- gallium(III) nitride: revPBE+D3 calculated lowest direct bandgap 1.714 eV [observed: band gap = 3.4 eV (hexagonal)]
- Ruddlesden-Popper Ba2ZrO4 in I4/mmm: PBEsol (remark: doubtful) mean atomic volume 16.6 Å3/atom [observed: volume = 17.16 Å³/atom (diffraction)]
- HfSiC₂ in P6₃mc: PBEsol incompressibility 174 GPa
- 4H diamond (C) in P63/mmc: AIREBO (force field) mean atomic volume 5.6 Å3/atom [observed: C (Fd-3m): volume = 5.67 Å³/atom (323 K, diffraction)]
- GeHf₂O₆ in C222: PBEsol effective mass of electrons 0.63 m_e
- RuCoNiSi6 in P3m1, -2% uniaxial strain along [1-100]: PBEsol mean atomic volume 13.3 Å3/atom
- zirconium diselenide in P3̄m1, uniaxial strain ∥ [112̄0]: -4.5%: GFN1-xTB (tight binding) (remark: doubtful: it relaxed to a cell whose proportions differ from the given one's by over 8%) mean atomic volume 23.9 Å3/atom
- Nb₃TaCN₃ in Pmm2, uniaxial strain ∥ [001]: +1%: PBE mean atomic volume 11.1 Å3/atom